DFT-PBEsol run on Li2TaNbO6 [C2], -0.5% uniaxial strain along [001] finished: calculated minimum direct band gap = 3.784 eV
DFT-PBEsol run on Ti₃Mo₃C₄Si₂ [P3m1, trigonal], -0.8% biaxial strain parallel to (0001) finished: lattice strain perpendicular to the (0001) planes = 0.755 %
MACE-MPA-0 (machine-learned potential) run on ZrTiSiGe [Pm, monoclinic] (remark: without LO-TO splitting) finished: highest Γ-point phonon frequency = 331 cm^-1
PBE+D3(BJ) run on trigonal Te [P3₁21, trigonal] finished: G_VRH = 23.90 GPa, isotropic Young's modulus in the Voigt–Reuss–Hill (VRH) scheme = 58.81 GPa, total-energy difference E − E_P3221 = 0.00 meV per atom, ν_VRH = 0.231; vs measured: shear modulus = 15.7 GPa (A8), Young's modulus = 40 GPa (hexagonal), Poisson's ratio = 0.33 (hexagonal)
DFT (LDA) run on chalcopyrite ZnSnAs₂ [I4̄2d, tetragonal] finished: G_VRH = 32.46 GPa, isotropic Young's modulus in the Voigt–Reuss–Hill (VRH) scheme = 83.23 GPa, elastic tensor component C11 = 91.44 GPa, elastic tensor component C12 = 50.05 GPa, elastic tensor component C13 = 48.96 GPa, elastic tensor component C33 = 94.14 GPa; vs measured: Young's modulus = 98 GPa
DFT (LDA) run on Fe-Co-Pt-Ni compound Fe₃CoPtNi [P3m1, trigonal], -1.5% biaxial strain parallel to (0001) finished: cell parameter a = 3.902 Å, unit-cell parameter c = 5.010 Å, crystal density = 12.07 g/cm3, avg. NN distance r_NN = 2.345 Å, distance from platinum to the closest atom in its first coordination shell = 2.500 Å, longest Pt–neighbour distance in the first coordination sphere = 2.719 Å
DFT (r2SCAN) run on LuCoTeSe [P3m1, trigonal] (remark: doubtful: it includes the strain energy of another functional's geometry) finished: E_form = -0.74 eV/atom
DFT (LDA) run on Li6O2ClBr [P4/mmm], +1% biaxial strain in the (001) plane finished: calculated minimum direct band gap = 4.439 eV
optB88-vdW run on zirconium tungsten carbide ZrWC₂ [P6̄m2, hexagonal], +1.2% uniaxial deformation along [11̄00] finished: average DOS within approximately ±0.2 eV of the Fermi level = 0.625 states/eV per atom, average v_F = 3.075 10⁵ m/s
DFT (LDA) run on 1T-LiTiS₂ finished: average volume per atom = 14.8 A^3/atom; vs measured: volume = 16.03 Å³/atom (diffraction)
optB88-vdW run on SrCo2ZrO6 [P4/mmm], at 9 GPa (remark: doubtful) finished: average DOS within approximately ±0.2 eV of the Fermi level = 0.409 states/eV per atom
DFT-PBE run on mercury zinc sulfide HgZnS₂ [P3m1, trigonal], +1.6% uniaxial deformation along [0001] finished: average volume per atom = 23.6 A^3/atom
rSCAN run on CsRbZrBr₃I₃ [C2, monoclinic] finished: hole effective mass (harmonic mean over directions) = 0.878 m0
DFT (LDA) run on scandium copper gallium oxide ScCu₂GaO₄ [P3̄1m, trigonal] (remark: doubtful: it includes the strain energy of another functional's geometry) finished: E_form = -2.10 eV/atom
DFT-PBEsol run on β-LiAlO₂, cell parameters taken from LiGaO₂ finished: avg. NN distance r_NN = 1.844 Å, average Al-site bond length (4 nearest neighbors) = 1.788 Å
DFT (r2SCAN) run on TiNb₂CN₂ [P3m1, trigonal] finished: E_form = -1.22 eV/atom
DFT-PBEsol run on SnTeO₄ [Cmmm, orthorhombic], pressure: 15 GPa finished: average volume per atom = 12.4 A^3/atom
DFT (LDA) run on titanium molybdenum rhenium sulfide TiMo₂ReS₈ [P3m1, trigonal] (remark: doubtful) finished: average DOS within approximately ±0.4 eV of the Fermi level = 0.315 states/eV per atom
rev-vdW-DF2 run on Ni-Al compound NiAl₂ [P3̄m1, trigonal], -2.4% uniaxial deformation along [0001] (remark: doubtful) finished: average v_F = 5.892 10⁵ m/s
r2SCAN+rVV10 run on Au₂BrI [Amm2, orthorhombic] finished: D(E_F) = 0.070 states/eV per atom
RPBE run on zinc-blende CuCl [F4̄3m, cubic], R3m before relaxation finished: calculated bandgap = 0.55 eV; vs measured: band gap = 3.3 eV
DFT-PBE run on VTaCSi [R3m, rhombohedral], +2% uniaxial deformation along [0001] finished: average volume per atom = 13.1 A^3/atom
DFT-PBEsol run on LaMnSi2 [Cmcm], -3% biaxial strain in the (100) plane, other dimensions held (remark: doubtful) finished: strain energy = 29.57 meV per atom
PET-OMAD-S (machine-learned potential) run on Ti₂NbCN₂ [Amm2, orthorhombic], -1% biaxial strain parallel to (100) finished: average volume per atom = 9.8 A^3/atom
MACE-MPA-0 (machine-learned potential) run on calcium osmium gallium oxide Ca₂OsGaO₆ [Fm3̄m, cubic] (remark: not the ground state; without LO-TO splitting) finished: highest Γ-point phonon frequency = 837 cm^-1
WC run on nickeline (NiAs), cell parameters taken from MnAs finished: average DOS within approximately ±0.2 eV of the Fermi level = 0.562 states/eV per atom, average v_F = 5.710 10⁵ m/s, highest spin moment of any atom = 0.000 Bohr magnetons
DFT-PBE run on titanium hafnium oxide TiHfO₄ [Pmma, orthorhombic] (remark: without LO-TO splitting) finished: highest Γ-point phonon frequency = 980 cm^-1
DFT-PBEsol run on Y3InAlN5 [Cm], on the lattice of Sc3InAlN5 finished: calculated bandgap = 0.91 eV
DFT-PBE run on Ti₂Se₃S, free-standing 2D crystal finished: work function φ = 5.36 eV
DFT (r2SCAN) run on HfCrN2 [P-6m2], on the lattice of HfMoN2 (remark: doubtful) finished: average DOS within approximately ±0.2 eV of the Fermi level = 0.408 states/eV per atom, average v_F = 1.485 10⁵ m/s
PET-OMAD-S (machine-learned potential) run on Ag3Bi2 [P-3m1] finished: E_form = 0.10 eV/atom
SCAN run on RbLuAsI [R3m, rhombohedral] finished: average volume per atom = 33.7 A^3/atom